formula; space group; case; method; remark; highest optical phonon frequency at Γ [cm⁻¹]; experiment
Cs4AuHCl2; P2/m; +1.5% [010] uniaxial strain, lateral dimensions fixed; PET-MAD-S 1.6 (machine-learned potential); without LO-TO splitting; 416; -
ordered GaSe0.75S0.25; P6_3mc; biaxial ε∥ = -2.4%, (0001) plane; rVV10; without LO-TO splitting; 324; unstrained GaSe0.75S0.25 (alloy, P-6m2): highest zone-centre phonon 324.9 cm⁻¹ (300 K, Raman scattering)
stannite Cu2HgSiTe4; I-42m; biaxial ε∥ = +3%, (110) plane; GGA-PBEsol; without LO-TO splitting; 331; -
InGa4P2Sb3; R3m; -; GGA-PBEsol; without LO-TO splitting; 347; -
ordered Hg0.25Zn0.75S; P-43m; -; B3LYP+SOC; without LO-TO splitting; 307; -
NbOsP; F-43m; -; PET-OMat-S (machine-learned potential); without LO-TO splitting; 246; -
Li2IrSb; F-43m; -; WC; without LO-TO splitting; 400; -
BaSrCdP2; Cmc2_1; at the lattice parameters of BaSrZnP2; PBE0; without LO-TO splitting; 286; -
rock-salt ThN; Fm-3m; -; GGA-PBEsol; without LO-TO splitting; 371; -
Hf3NbGa2N2; P3m1; -; GGA-PBEsol; without LO-TO splitting; 563; -
rock-salt ZnS; Fm-3m; -; GGA-PBEsol; without LO-TO splitting; 109; ZnS (F-43m): highest zone-centre phonon 278 cm⁻¹ (at 16 K, by Raman scattering)
MnCo; Pmma; +1% equibiaxial strain in (001), other strain components zero; PET-OMat-S (machine-learned potential); without LO-TO splitting; 268; -
ordered WSi0.5Ge0.5; Pmmm; at the lattice parameters of Ti2SiGe; GGA-PBEsol; without LO-TO splitting; 296; -
WIr7; Fm-3m; -; GFN1-xTB (tight binding); without LO-TO splitting; 143; -
ordered NbW0.5Mo0.5; C2/m; -; GGA-PBEsol; without LO-TO splitting; 266; -
LaSn2; P-3m1; at the lattice parameters of SrSn2; r²SCAN; without LO-TO splitting; 112; -
ordered Rb0.5Na0.5MgP; P4mm; -; SG4; without LO-TO splitting; 349; -
CdSiN2; I-42d; +1.2% biaxial strain in the (001) plane; GGA-PBEsol; without LO-TO splitting; 890; -
CN; Pnnm; +1% [010] uniaxial strain; B3LYP; without LO-TO splitting; 1357; unstrained CN (Pbca): highest zone-centre phonon 2340 cm⁻¹ (20 K, Raman spectroscopy)
MnFePdGa; F-43m; -; MACE-MPA-0 (machine-learned potential); without LO-TO splitting; 204; -
HfTaNb; Imma; -; GGA-PBEsol; without LO-TO splitting; 274; -
Sc2Ag2C; R-3m; -; PET-OMat-S (machine-learned potential); without LO-TO splitting; 484; -
ZrIrBi; F-43m; -; GGA-PBEsol; without LO-TO splitting; 183; -
Hf2Co; I4/mcm; -; LDA; without LO-TO splitting; 226; -